DFT results

With HSE06+D3, we obtain for C14H24Si2 in C2/m (at 1.5 GPa) an average volume per atom of 9 Å³/atom. In experiments on C14H24Si2 (C2/m) at ambient pressure, the volume is 10.27 Å³/atom (173 K, diffraction). With LDA, we obtain for GaCoOsZr in F-43m an average volume per atom of 14 Å³/atom. With MACE-MPA-0 (machine-learned potential), we obtain for Ga3InP4 in P-4m2 an average volume per atom of 22 Å³/atom. With PET-OMat-S (machine-learned potential), we obtain for CoIrZr in Imma (-1.5% biaxial strain in the (010) plane) an average volume per atom of 15 Å³/atom. With rev-vdW-DF2, we obtain for Ti3WSe8 in P-6m2 an average volume per atom of 22 Å³/atom. With PBEsol, we obtain for VMo8 in I4/mmm (+2.4% biaxial strain in the (001) plane) an average volume per atom of 16 Å³/atom. With PET-OMat-S (machine-learned potential), we obtain for Ni8W in I4/mmm (-1.2% uniaxial strain along [100]) an average volume per atom of 11 Å³/atom. With PBEsol, we obtain for Ba4BiI5 in Immm an average volume per atom of 47 Å³/atom. With HSE06, we obtain for AgBC4N4 in P-43m (-1.6% uniaxial strain along [001]) an average volume per atom of 19 Å³/atom. Calculations on Li7Pt in Fm-3m with PBEsol yield an average volume per atom of 15 Å³/atom. With PBEsol, we obtain for Y3AgPd2Si2Ge in Amm2 (+1% uniaxial strain along [100]) an average volume per atom of 19 Å³/atom. Calculations on Al2In4Sb3As3 in P3m1 with PET-MAD-S 1.6 (machine-learned potential) yield an average volume per atom of 30 Å³/atom. With SCAN+rVV10, we obtain for Xe in Im-3m an average volume per atom of 58 Å³/atom. Calculations on In5GaAs3Sb3 in Pmm2 (+0.75% biaxial strain in the (100) plane) with PET-OMat-S (machine-learned potential) yield an average volume per atom of 32 Å³/atom. Calculations on HfS3 in P21/m (+0.5% uniaxial strain along [010]) with PET-MAD-S 1.6+D3(BJ) (machine-learned potential) yield an average volume per atom of 20 Å³/atom. Calculations on MnP-type MoAs in Pnma (+1.5% uniaxial strain along [010]) with PBEsol yield an average volume per atom of 16 Å³/atom. With PET-OMat-S (machine-learned potential), we obtain for SnGe4Se5 in Immm (+2% uniaxial strain along [001]) an average volume per atom of 24 Å³/atom. Calculations on VTiCSi in P-3m1 with HSE06 yield an average volume per atom of 12 Å³/atom. With PET-OMat-S (machine-learned potential), we obtain for MgTaRu2 in Fm-3m an average volume per atom of 15 Å³/atom. Calculations on CuAgIr4 in Amm2 (+2.4% uniaxial strain along [010]) with r²SCAN yield an average volume per atom of 14 Å³/atom. With r²SCAN, we obtain for Pb4STe3 in R-3m (-1.5% biaxial strain in the (0001) plane) an average volume per atom of 32 Å³/atom. With r²SCAN, we obtain for SnSrTeO6 in P312 an average volume per atom of 15 Å³/atom. Calculations on BiAlTe in Cmc2_1 with r²SCAN yield an average volume per atom of 34 Å³/atom. Calculations on Pt3Sc2Mg2 in R-3m with SCAN+rVV10 yield an average volume per atom of 18 Å³/atom.